Fe1 Mn1 O6 P2 (R3), -1.5% isotropic strain within the (0001) plane / DFT-PBE / volume: 15.3 Å³ per atom
In1 O4 V1 (I4_1/a), in the unit cell of YVO4 / PBE+U / mean electron mass: 1.10 electron masses
ordered Sn0.375Si0.125Ge0.5 (P3m1), +0.5% isotropic strain within the (0001) plane / GFN1-xTB (tight binding) / volume: 27.2 Å³ per atom
Al1 Lu4 Nb1 O10 (Cc), +3% isotropic strain within the (001) plane / DFT-PBE / hole mass (harmonic mean over directions): 3.739 m_e / mean in-plane stress, positive in tension: 4.440 GPa
ordered Mg0.4Zn0.6O (R3m), -3% strain along the [0001] axis, no transverse cell relaxation / DFT-PBE / mean distance to the nearest neighbour: 1.971 Å / shortest distance from Mg to its first shell of neighbours: 1.966 Å / longest distance from Mg to its first shell of neighbours: 1.969 Å
Ba1 Hf1 O6 Sr1 Ti1 (Pmmm), -2% isotropic strain within the (100) plane / DFT-PBE / calculated smallest direct gap: 2.507 eV
Mn1 Se2 Zn1 (C2/m), -1% isotropic strain within the (001) plane / DFT-PBEsol / longest distance from Zn to its first shell of neighbours: 2.638 Å / strain normal to the (001) plane: 0.968 %
I3 Y1, ultrathin sheet / DFT-HSE06 / ionization potential: 7.31 eV
Fe2 Pt1 (R32) / DFT-PBEsol / density of states within about 0.2 eV of the Fermi level: 1.050 states/eV per atom / spin polarisation near the Fermi level: -54.16 % / largest spin moment on one atom: 2.688 μB
Al1 N1 (P6_3/mmc) / HSE06@PBE / calculated band gap: 6.39 eV [experimental value: Al1 N1 (wurtzite, P63mc): band gap = 6.02 eV (298 K)]
orthorhombic ZnSiN2 (Pna2_1), at 15 GPa / DFT-PBEsol / mean electron mass: 0.37 electron masses
MgCoTe4 (P21/c) / DFT-PBEsol / mean distance from the Co site to its 6 nearest neighbours: 2.586 Å
ordered AlP0.4As0.6 (Imm2) / PET-MAD-S 1.6+D3(BJ) (machine-learned potential) (remark: without LO-TO splitting) / top optical phonon: 445 cm⁻¹
Mg1 Pt1 Zn1 (Imma) / SevenNet-l3i5 (machine-learned potential) / bulk modulus: 121 GPa
N2 Ta1 V1 (P4/mmm) / DFT-r2SCAN / density of states within about 0.2 eV of the Fermi level: 0.502 states/eV per atom / mean Fermi velocity: 4.389 10⁵ m/s / spin polarisation near the Fermi level: 40.18 % / largest spin moment on one atom: 1.958 μB
Al4 Mg1 O8 Zn1 (F-43m), -2% isotropic strain within the (111) plane / DFT-PBE (remark: doubtful) / hole mass (harmonic mean over directions): 1.068 m_e
B2 O3 (R-3c) / rev-vdW-DF2 / mean electron mass: 0.68 electron masses
Al2 Ga1 N5 Sc2 (R3m) / DFT-PBEsol / volume: 12.1 Å³ per atom
HfZr3Se8 (Amm2) / DFT-PBE / volume: 24.2 Å³ per atom
Se4 V1 W1 (P-6m2), in the unit cell of WMoSe4 / PBE+D3(BJ) / density of states within about 0.2 eV of the Fermi level: 0.234 states/eV per atom / spin polarisation near the Fermi level: -26.76 % / largest spin moment on one atom: 0.834 μB
F2 Ge1 (P4_12_12) / DFT (LDA) / volume: 14.2 Å³ per atom [experimental value: F2 Ge1 (P212121): volume = 16.73 Å³/atom (diffraction)]
C3 Ge1 Si4 (Cm), [001] axis strained uniaxially by -2% / DFT-PBEsol / lattice constant a: 11.03 Å / lattice constant b: 3.192 Å / lattice constant c: 5.681 Å / density: 3.722 g/cm³ / mean distance to the nearest neighbour: 1.944 Å / shortest distance from Si to its first shell of neighbours: 1.860 Å
InAl2Sb2As (Imm2) / PET-OMat-S (machine-learned potential) / shear modulus (Hill average): 26.87 GPa / Young's modulus (Hill average): 68.24 GPa
fluorite-type CoSi2 (Fm-3m) / GFN1-xTB (tight binding) / shear modulus (Hill average): 43.75 GPa / Young's modulus (Hill average): 121.1 GPa / elastic constant C11: 217.0 GPa / elastic constant C12: 151.3 GPa / elastic constant C44: 53.03 GPa [experimental value: Young's modulus = 160 GPa, C11 = 225 GPa (single crystal, 298 K, ultrasonic), C12 = 138 GPa (single crystal, 298 K, ultrasonic), C44 = 84 GPa (single crystal, 298 K, ultrasonic)]
Al1 In1 N3 Sc1 (P3m1) / DFT (LDA) / bulk modulus: 227 GPa
Ge1 O8 Si1 Zr2 (I-4) / DFT-PBEsol / calculated band gap: 4.08 eV
Ni1 Se1, ultrathin sheet / DFT (LDA) / work function: 4.86 eV
Pt2 Se6 Sn1 (P-3m1) / rev-vdW-DF2 (remark: doubtful: it includes the strain energy of another functional's geometry) / energy of formation: -0.32 eV per atom
Hf1 Ni2 Sn2 Zr1 (R3m), (11-20) plane strained biaxially by +4.5%, remaining dimensions unchanged / rev-vdW-DF2 / calculated band gap: 0.20 eV
As1 Li1 O2 (R-3m) / PBE+D3(BJ) / energy of formation: -1.26 eV per atom
Co1 Li1 O2 (P6_3mc) / DFT-PBE / density: 4.891 g/cm³ / mean distance to the nearest neighbour: 1.968 Å / lattice constant a: 2.838 Å / lattice constant c: 9.531 Å / shortest distance from Co to another atom: 1.931 Å [experimental value: a = 2.806, c = 9.52 Å (O2); Co1 Li1 O2 (layered, R-3m): density = 5.1 g/cm³ (theoretical density)]
ordered Sn0.4375Si0.5625 (R3m), -4.5% isotropic strain within the (0001) plane / DFT (LDA) / energy relative to the unstrained cell: 46.91 meV/atom / mean in-plane stress, positive in tension: -6.785 GPa